Crystal  Space group  Method  Volume [Å3/atom]  experimental value
RbBiCdSe3  P21/m  r²SCAN+rVV10  32.0  -
SrMgAu  P-62m  r2SCAN  26.4  -
Pb2ZnO2Br2  C2/m  r²SCAN+rVV10  21.2  -
Zr2Ir2SbAs  Pm  r2SCAN  20.2  -
In2SnS4  Cmcm  r2SCAN  22.3  -
Cu3AgAu4  Pmma  r2SCAN  15.3  -
C15H15N5O3Zn  P-1  r²SCAN+rVV10  9.8  -
C20H12Cl2HgN2  P2/c  r²SCAN+rVV10  12.0  -
C18H16N6  P21/c  r²SCAN+rVV10  9.4  -
Li2Sc2ZrSe6  C2/m  r2SCAN  22.6  -
Na2PaSe3  C2/m  r²SCAN+rVV10  26.2  -
C16H24Mn3N22O10  P-1  r²SCAN+rVV10  9.7  -
KCaErCl6  P-31c  r²SCAN+rVV10  30.1  -
HfCoIrAl  F-43m  r2SCAN  14.8  -
Co2MnSe4  C2/m  r2SCAN  18.1  -
K2AgSrCl5  Cmc21  r²SCAN+rVV10  27.5  -
Y6Sb2TeSe3  C2/m  r²SCAN+rVV10  26.4  -
MgMn2Pt9  P4/mmm  r2SCAN  15.0  -
C10H7O5W  P-1  r²SCAN+rVV10  10.3  volume = 11.00 Å³/atom (293 K, diffraction)
Ca2Cu2ThS5  C2/m  r2SCAN  21.3  -
K2SrMnCl6  P21/c  r²SCAN+U+rVV10  27.5  -
Mg13Al14  Im-3m  r2SCAN  19.0  -
Ca3Fe2O7  Cmc21  r²SCAN+U  11.4  -
SrPd4Si2  P42/mnm  r2SCAN  17.0  -
TmTi2Ga4  I4/mmm  r2SCAN  17.4  -
BaLaCl5  C2/c  r²SCAN+rVV10  27.1  -
PtAuZn  Amm2  r2SCAN  15.4  -
La2FeGa2Ge4  I4/mmm  r2SCAN  20.2  -
La3Co2In3  C2/m  r2SCAN  24.4  -
ScHfFe2  P4/mmm  r2SCAN  16.3  -
Tc(SO4)2  C2/c  r²SCAN+rVV10  13.4  -
AgSn4Se6  Cm  r²SCAN+rVV10  25.8  -